DFT results

- TlCrSnS₄ [Pm]: r²SCAN+rVV10 atomic volume 24.2 A^3/atom
- KBa₃Ti₄H₄O₈ [P4/mmm]: SCAN atomic volume 12.6 A^3/atom
- Sr₈BiSb₃Se₂ [C2]: r²SCAN+rVV10 atomic volume 33.8 A^3/atom
- TiMo₃N₄ [P6̄m2]: HSE atomic volume 9.7 A^3/atom
- Rb₂BaSnTe₄ [P2₁/c]: r²SCAN+rVV10 atomic volume 41.8 A^3/atom
- ZnBe₃Te₄ [P4̄3m]: HSE atomic volume 23.9 A^3/atom
- BaGe₂Te₅ [Fd3̄m]: r²SCAN+rVV10 atomic volume 37.3 A^3/atom
- Ti3Fe4SiTe2 [P3m1]: r²SCAN+rVV10 atomic volume 14.4 A^3/atom
- YAc₃Be₄O₁₀ [P1]: r²SCAN atomic volume 11.8 A^3/atom
- Ag₂NiTeO₆ [R3]: r²SCAN+U atomic volume 12.3 A^3/atom
- rhombohedral graphite (carbon): r²SCAN+rVV10 atomic volume 8.7 A^3/atom [experiment: volume 8.74 Å³/atom (diffraction)]
- Ca₃Mg₂Cu₂Sb₄ [P3̄m1]: r²SCAN atomic volume 25.5 A^3/atom
- Y4ZnS3 [I4/mmm]: r²SCAN atomic volume 22.1 A^3/atom
- ZnBe7O8 [P-42m]: r²SCAN atomic volume 7.4 A^3/atom
- BaGe₂Te₃Se₂ [Fd3̄m]: r²SCAN+rVV10 atomic volume 32.6 A^3/atom
- SnGe₅O₁₂ [P3̄1m]: r²SCAN atomic volume 9.6 A^3/atom
- PaCu₃ [Pmmn]: r²SCAN atomic volume 16.2 A^3/atom
- Hf₃AlN [Cmcm]: r²SCAN atomic volume 16.6 A^3/atom
- Y₃CH [C2/m]: r²SCAN atomic volume 20.0 A^3/atom
- YRh3O6 [C2/m]: r²SCAN atomic volume 12.4 A^3/atom
- Ra₆Pt₂TlBi [P6̄]: r²SCAN+rVV10 atomic volume 40.8 A^3/atom
- Mg₁₉Zn₈N₁₈ [I4/mmm]: r²SCAN atomic volume 16.0 A^3/atom
- Sc₄Ir₇Ge₆ [Im3̄m]: r²SCAN atomic volume 15.9 A^3/atom
- SrAlGeBO₆ [P2₁/c]: r²SCAN atomic volume 10.3 A^3/atom
- Sn₂GeTe₃ [Pnma]: r²SCAN atomic volume 32.4 A^3/atom
- KNaCuAsSe₄ [I4̄]: r²SCAN+rVV10 atomic volume 25.9 A^3/atom
- Y₂SnTe₄ [R3̄m]: r²SCAN+rVV10 atomic volume 34.0 A^3/atom
- Ra₂ErPaO₆ [C2/m]: r²SCAN+rVV10 atomic volume 16.9 A^3/atom
- SrLaAsS [F4̄3m]: r²SCAN atomic volume 29.1 A^3/atom
- Sc₂Ti₂O₇ [Fd3̄m]: r²SCAN atomic volume 10.7 A^3/atom
- CuAl₃SiAs₄Se [P1]: r²SCAN atomic volume 21.9 A^3/atom
- Tl₂Pb₂ZrO₅ [C2/m]: r²SCANh atomic volume 17.9 A^3/atom